Computed values

- tetragonal PbGeS2 (P4/mmm): GAM theoretical minimum direct energy gap 0.216 eV
- triclinic Cd3PbSe2S2 (P1), Cm order with 54% unlike pairs: GGA-PBEsol lattice parameter a 4.314 Å, unit-cell parameter b 6.992 Å, c-axis length 7.781 Å, D_calc 5.931 g/cc, average nearest-neighbor distance 2.595 Å
- orthorhombic Cu3NiCo (Imm2), at 10 GPa: SevenNet-0 (machine-learned potential) average volume per atom 10.8 Å³/atom
- monoclinic SnHf2Se6 (C2/m): rev-vdW-DF2 (remark: doubtful: the gap is so narrow that the bands may be inverted) average electron effective mass 0.70 m0
- cubic Pt6Ti2B (Fm-3m): DFT-LDA average DOS within approximately ±0.2 eV of the Fermi level 1.496 states/eV per atom, spin polarization near the Fermi level 44.41 %, largest on-site spin moment 0.803 Bohr magnetons
- trigonal W3NbSe5Te3 (P3m1): rVV10 formation energy from the elements -0.33 eV atom⁻¹
- orthorhombic SnHgS (Cmcm), at 0.5 GPa: r²SCAN+rVV10 average DOS within approximately ±0.2 eV of the Fermi level 0.081 states/eV per atom
- tetragonal AlCoIrMn (P4/nmm), +0.8% uniaxial strain along [001]: rVV10 average DOS within approximately ±0.2 eV of the Fermi level 0.686 states/eV per atom, spin polarization near the Fermi level 83.05 %, largest on-site spin moment 3.042 Bohr magnetons, spin-orbit-induced magnetic anisotropy energy (positive for an easy axis) 0.221 meV/atom, uniaxial magnetocrystalline anisotropy constant Ku (positive for easy axis) 2.690 MJ/m³, mL (most magnetic element) 0.063 Bohr magnetons
- tetragonal InRh2Pu2 (P4/mbm), +4.5% shear strain between [110] and [001]: PBEsol+D3(BJ) theoretical band gap 0.00 eV
- Fe2Sb3 (R-3c), -0.75% biaxial strain in the (0001) plane: HSE average DOS within approximately ±0.2 eV of the Fermi level 0.285 states/eV per atom, spin polarization near the Fermi level 20.31 %, largest on-site spin moment 3.054 Bohr magnetons
- SiS2 (I4/mcm): HSE06+D3 average volume per atom 28.7 Å³/atom [measured: SiS2 (I-42d): volume 21.34 Å³/atom (diffraction)]
- monoclinic Ni3CoTi4Si4 (Pm), -4.5% uniaxial strain along [010], other dimensions held: GGA-PBEsol average DOS within approximately ±0.4 eV of the Fermi level 0.593 states/eV per atom, energy difference ΔE with respect to the unstrained lattice 24.19 meV/atom, uniaxial stress (+ tensile, − compressive) -13.39 GPa